α-GeTe, -2% biaxial strain in the (0001) plane by GLLB-SC → effective mass of electrons 0.35 mₑ
tetragonal LiPN2 (space group I-42d, No. 122) by r2SCAN meta-GGA → effective mass of electrons 0.44 mₑ
defect chalcopyrite Ga2HgS4 by DFT-LDA → effective mass of electrons 0.18 mₑ
tetragonal Al3InP2As2 (space group P-4m2, No. 115) by GGA-PBE → effective mass of electrons 0.36 mₑ
tetragonal GeSiC2 (space group P-4m2, No. 115), +1% uniaxial strain along [001] by vdW-DF-cx → effective mass of electrons 0.31 mₑ
δ-HAlO2 (space group Pmn2_1, No. 31), +1.5% biaxial strain in the (001) plane by PBE+D3(BJ) → effective mass of electrons 0.38 mₑ
antifluorite Li2Se (space group Fm-3m, No. 225) by GGA-PBE → effective mass of electrons 0.38 mₑ
cubic BAs, -1.5% biaxial strain in the (001) plane by SCAN → effective mass of electrons 0.29 mₑ
wurtzite ZnS (space group P6_3mc, No. 186), -1% biaxial strain in the (0001) plane by GGA-PBE → effective mass of electrons 0.19 mₑ [lab value: unstrained ZnS (P63mc): electron mass = 0.28 m_e (experimental value quoted from Madelung's 1992 compilation)]
orthorhombic BAlN2 (space group Pmc2_1, No. 26) by r2SCAN+D3(BJ) → effective mass of electrons 0.68 mₑ
Cs3RbH4 (space group Pm-3m) by r2SCAN meta-GGA → effective mass of electrons 0.50 mₑ
fluorite CdF2 (space group Fm-3m, No. 225), at 5 GPa by WC → effective mass of electrons 0.37 mₑ [lab value: CdF2 (Fm-3m) at ambient pressure: electron mass = 0.4 m_e]
marcasite-type FeP2 by WC → effective mass of electrons 1.18 mₑ
gamma-CuI by GLLB-SC → effective mass of electrons 0.17 mₑ [lab value: electron mass = 0.3 m_e (from emission band temperature shift, exciton-electron collision emission)]
trigonal scandium gallium nitride ScGaN2 (space group P3m1, No. 156), +1% biaxial strain in the (0001) plane by GGA-PBEsol → effective mass of electrons 0.21 mₑ
gallium phosphide GaP by r2SCAN+D3(BJ) → effective mass of electrons 0.30 mₑ [lab value: electron mass = 0.25 m_e (n-type, cyclotron mass, B along [100], pulsed-field cyclotron resonance)]
cubic Ba2Cl3F (space group Pn-3m, No. 224) by GGA-PBEsol → effective mass of electrons 0.47 mₑ
orthorhombic scandium aluminum nitride Sc3AlN4 (space group Imm2, No. 44) by GGA-PBEsol → effective mass of electrons 0.44 mₑ
cubic SrCsCl3 by PBEsol+D3 → effective mass of electrons 0.40 mₑ
RbInSe2 (space group R-3m) by WC → effective mass of electrons 0.13 mₑ
cubic CdSe (space group F-43m, No. 216), -1% biaxial strain in the (001) plane by GGA-PBEsol → effective mass of electrons 0.05 mₑ [lab value: CdSe (F-43m): electron mass = 0.119 m_e (film, doped, 10.5 nm, 4.2 K, cyclotron resonance)]
tetragonal AlIn2P2As (space group I-4m2, No. 119) by PBE+D3 → effective mass of electrons 0.07 mₑ
AlB2N3 (space group I-4m2), +1.6% biaxial strain in the (001) plane by GGA-PBEsol → effective mass of electrons 0.39 mₑ
GaAlP2 (space group P-4m2) by WC → effective mass of electrons 0.43 mₑ
trigonal ZrSiC2 (space group P3m1, No. 156) by GGA-PBE (remark: doubtful) → effective mass of electrons 0.23 mₑ
trigonal indium aluminum phosphide InAlP2 (space group P3m1, No. 156), on the lattice of GaAlP2 by mBJ (remark: doubtful) → effective mass of electrons 0.39 mₑ
orthorhombic HGaO2 (space group Pnnm, No. 58), on the lattice of HAlO2 by GGA-PBE → effective mass of electrons 0.34 mₑ
aluminum nitride AlN, +3% biaxial strain in the (0001) plane by r2SCAN meta-GGA → effective mass of electrons 0.30 mₑ
hexagonal Na3Sb (space group P6_3/mmc, No. 194) by rSCAN → effective mass of electrons 0.11 mₑ
tetragonal AlBAs2 (space group P-4m2, No. 115), +2% biaxial strain in the (001) plane by r2SCAN meta-GGA (remark: doubtful) → effective mass of electrons 0.27 mₑ
zinc-blende SiC, -2% uniaxial strain along [110] by PBE+D3(BJ) → effective mass of electrons 0.28 mₑ [lab value: unstrained SiC (zincblende, F-43m): electron mass = 0.31 m_e]
tetragonal Ga2InPAs2 (space group I-4m2, No. 119) by r2SCAN meta-GGA → effective mass of electrons 0.06 mₑ